Simulation summary

rigid-ion Morse (force field) run on titania(B), ε_[100] = -1%, uniaxial (remark: doubtful: it relaxed to a cell whose proportions differ from the given one's by over 8%) finished: average volume per atom = 12 Å³ per atom; vs observed: unstrained TiO2 (P42/mnm): volume = 10.41 Å³/atom (diffraction)
SOGGA run on IrGa (space group Pnma, orthorhombic) (remark: doubtful: it relaxed to a cell whose proportions differ from the given one's by over 8%) finished: average volume per atom = 15 Å³ per atom; vs observed: IrGa (Pm-3m): volume = 13.55 Å³/atom (diffraction)
GGA-PBEsol run on BaLa2N2 (space group I4/mmm) finished: average volume per atom = 26 Å³ per atom
r2SCAN+rVV10 run on TiNiAgAl (space group F-43m, cubic) finished: average volume per atom = 14 Å³ per atom
SevenNet-0 (machine-learned potential) run on Cu3TeF8 (space group C222) (remark: doubtful: it relaxed to a cell whose proportions differ from the given one's by over 8%) finished: average volume per atom = 16 Å³ per atom
AM05 run on BaSrAgAs (space group F-43m) finished: average volume per atom = 30 Å³ per atom
r2SCAN+D3(BJ) run on CsMg₃CdBi₃ (space group Pmm2, orthorhombic) finished: average volume per atom = 33 Å³ per atom
SCAN+rVV10 run on LaMnAl₆ (space group P4/mmm, tetragonal) finished: average volume per atom = 19 Å³ per atom
rVV10 run on C₄F₁₂O₅Sb₂ (space group C2/c, monoclinic), at a pressure of 4 GPa finished: average volume per atom = 12 Å³ per atom; vs observed: C4F12O5Sb2 (C2/c) at ambient pressure: volume = 14.76 Å³/atom (diffraction)
optB88-vdW run on Ti₄Si₂CN (space group P-3m1, trigonal) finished: average volume per atom = 13 Å³ per atom
Stillinger-Weber (force field) run on Cd₆Zn₂Se₅Te₃ (space group P3m1, trigonal) finished: average volume per atom = 29 Å³ per atom
HSE12s run on TaPd2In (space group P4/mmm) finished: average volume per atom = 17 Å³ per atom
rev-vdW-DF2 run on elemental selenium (space group R-3m, rhombohedral) finished: average volume per atom = 26 Å³ per atom; vs observed: Se (P21/c): volume = 28.47 Å³/atom (173 K, diffraction)
PET-MAD-S 1.6 (machine-learned potential) run on Nb3Ta7 (space group C2/m) finished: average volume per atom = 18 Å³ per atom
PET-OMAD-S (machine-learned potential) run on In2ScBN4 (space group R3m) finished: average volume per atom = 13 Å³ per atom
EAM (force field) run on Co6PdNi (space group Pmm2) finished: average volume per atom = 12 Å³ per atom
GGA-PBEsol run on Hg₇S₂Te₅ (space group R3m, rhombohedral) finished: average volume per atom = 32 Å³ per atom
GGA-PBEsol run on CrMoCN (space group P3m1, trigonal), biaxial ε_∥ = -2%, (0001) plane finished: average volume per atom = 9 Å³ per atom
r²SCAN run on La2ZnPtO6 (space group C2/m) finished: average volume per atom = 13 Å³ per atom
GGA-PBEsol run on Ba₂N₆IBr (space group Pm, monoclinic) finished: average volume per atom = 21 Å³ per atom
MACE-MPA-0 (machine-learned potential) run on Ag₂SiSe₃ (space group P2₁/c, monoclinic) finished: average volume per atom = 25 Å³ per atom
r²SCAN run on HfZrTi₂Si₈ (space group Pm, monoclinic), biaxial ε_∥ = -0.8%, (100) plane finished: average volume per atom = 15 Å³ per atom
r2SCAN+SOC run on calcium iridate (space group P6₃22, hexagonal), biaxial ε_∥ = +1%, (0001) plane finished: average volume per atom = 14 Å³ per atom; vs observed: unstrained CaIrO3 (Cmcm): volume = 11.31 Å³/atom (205 K, diffraction)
GGA-PBEsol run on TiRuPtAl (space group I-4m2) finished: average volume per atom = 14 Å³ per atom
vdW-DF3-opt2 run on HfGeTe4 (space group Cmc21), at 1.5 GPa finished: average volume per atom = 28 Å³ per atom; vs observed: HfGeTe4 (Cmc21) at ambient pressure: volume = 29.03 Å³/atom (290 K, diffraction)
HSE run on davemaoite (monocalcium silicate) (space group Pm-3m, cubic), biaxial ε_∥ = -0.75%, (001) plane finished: average volume per atom = 9 Å³ per atom; vs observed: unstrained CaSiO3 (P-1): volume = 13.36 Å³/atom (diffraction)
r2SCAN+D3(BJ) run on Ga₄BP₅ (space group R3m, rhombohedral), at a pressure of 9 GPa finished: average volume per atom = 17 Å³ per atom
r²SCAN run on InIrF₆ (space group R-3, rhombohedral) finished: average volume per atom = 13 Å³ per atom
PET-OMAD-S (machine-learned potential) run on Ag₂CdGeS₃Te (space group Cm, monoclinic) finished: average volume per atom = 24 Å³ per atom
GGA-PBEsol run on PuAl₃ (space group Pm-3m, cubic) (remark: not the ground state) finished: average volume per atom = 19 Å³ per atom
GGA-PBEsol run on Zr₄FeCo (space group I422, tetragonal) finished: average volume per atom = 18 Å³ per atom
PET-OMat-S (machine-learned potential) run on Ta₂W₃N₅ (space group Amm2, orthorhombic), at a pressure of 5 GPa finished: average volume per atom = 10 Å³ per atom